First-principles data

As measured, Zr2CS (P63/mmc) has a volume of 15.12 Å³/atom (diffraction). DFT-PBE gives Zr2CS MAX phase [P63/mmc] a mean atomic volume of 15.5 Å^3/atom. PBE+D3(BJ) predicts that an isolated sheet of monoclinic Mo2S2SeTe [Cm] (layer count 1) has a calculated band gap of 1.40 eV. PET-OMat-S (machine-learned potential) predicts that a neutral Se-on-Zr antisite in hexagonal ZrSSe [P63mc] (relative to the pure elements, supercell of 24 atoms) (remark: doubtful: it includes the strain energy of another functional's geometry) has an E_form of 4.90 eV. MACE-MPA-0 (machine-learned potential) predicts that neutral interstitial C in cubic Si4Ge3C [P-43m] (relative to the pure elements, supercell of 32 atoms) has an E_form of 1.33 eV. DFT-PBE gives a B-on-Ge substitution in monoclinic Sn3SiGe2C6 [Cm] (1 of 6 replaced) a lattice constant a of 5.850 Å, a cell length b of 10.12 Å, a c of 5.883 Å, a mean distance between the dopant and its 4 nearest neighbours of 1.830 Å and an atomic volume change ΔΩ/Ω0 of -2.393 %. AM05 predicts that trigonal ordered Mg0.5Zn0.5Se (11-20) [P3m1] (4.1 Å thick) has a conduction band minimum below the vacuum level of 3.11 eV. PBE+D3(BJ) gives tetragonal ordered LiCl0.5Br0.5 (1 1 0) [P4/mmm] (16.0 Å thick) a surface energy per unit area of 0.28 J/m^2. HSEsol predicts that trigonal GeSi2 [P-3m1] has a calculated widest gap in the density of states around EF of 1.134 eV and a calculated energy of the lowest unoccupied state relative to the highest occupied state of 1.134 eV.